Calculated properties

LaIr3 (R-3m)
functional: DFT-PBE
E_f: -0.52 eV per atom

CsCl-type TiRu
functional: LAK
E_f: -0.88 eV per atom
experimental value: formation enthalpy = -154 kJ/mol, or -0.798 eV per atom (by calorimetry)

α-CaB4O7
functional: DFT-r2SCAN
E_f: -2.79 eV per atom
experimental value: formation enthalpy = -3360.3 kJ/mol, or -2.9023 eV/atom (single crystal, 298 K)

KY(TeO3)2 (Pnma)
functional: revTPSS
E_f: -1.90 eV per atom

B2 ScIr (Pm-3m)
functional: revPBE+D3
E_f: -1.07 eV per atom
experimental value: formation enthalpy = -180 kJ/mol (give or take 0.031, by direct synthesis calorimetry)

enargite-type Cu3PS4
functional: DFT-PBEsol
E_f: -0.33 eV per atom

2H-MoSe2
functional: r²SCAN+D3
E_f: -0.75 eV per atom
experimental value: formation enthalpy = -234.4 kJ/mol (298 K, fluorine combustion calorimetry)

2H-WSe2 (P63/mmc)
functional: OFR2
E_f: -0.60 eV per atom
experimental value: formation enthalpy = -185.3 kJ/mol, or -0.6402 eV/atom (298 K)

LiBO2 (P2_1/c)
functional: r²SCAN+D3
E_f: -2.57 eV per atom
experimental value: formation enthalpy = -1017.9 kJ/mol

orthorhombic LuFeO3 (Pnma)
functional: HSE06+D3
E_f: -2.79 eV per atom

NdTe2 (P4/nmm)
functional: BEEF-vdW
E_f: -1.24 eV per atom

SrZrO3 (Pnma)
functional: r²SCAN+rVV10
E_f: -3.65 eV per atom
experimental value: formation enthalpy = -422.6 kcal/mol (298 K)

TaMn2 Laves phase
functional: r²SCAN+D4
E_f: -0.10 eV per atom
experimental value: formation enthalpy = -43 kJ/mol (give or take 0.026, by direct synthesis calorimetry)

MgCr2O4 (Cmcm)
functional: DFT-PBE
E_f: -2.12 eV per atom
experimental value: MgCr2O4 (Fd-3m): formation enthalpy = -1784.1 kJ/mol (298 K)

stibnite Sb2S3
functional: r²SCAN+D4
E_f: -0.32 eV per atom
experimental value: formation enthalpy = -151.4 kJ/mol (stibnite, 298.15 K)

hexagonal Sc3In
functional: HSEsol
E_f: -0.37 eV per atom

CsVO3 (Pbcm)
functional: PBE+D3
E_f: -2.37 eV per atom

TlPbI3 (Cmcm)
functional: HSEsol
E_f: -0.69 eV per atom

rock-salt EuTe
functional: vdW-DF2
E_f: -1.73 eV per atom
experimental value: formation enthalpy = -389.9 kJ/mol, or -2.021 eV/atom (rock-salt, 298 K)

CsGeB3O7 (Pna2_1)
functional: optB86b-vdW
E_f: -2.35 eV per atom

LaNiC2 (Amm2)
functional: LAK
E_f: -0.22 eV per atom

α-SnS
functional: HSE06+D3
E_f: -0.54 eV per atom
experimental value: formation enthalpy = -100.4 kJ/mol (298 K, marked uncertain)

spinel CdCr2S4 (Fd-3m)
functional: LAK
E_f: -1.07 eV per atom

IrAs3 (Im-3)
functional: r²SCAN+rVV10, corrected for spin-orbit coupling
E_f: -0.48 eV per atom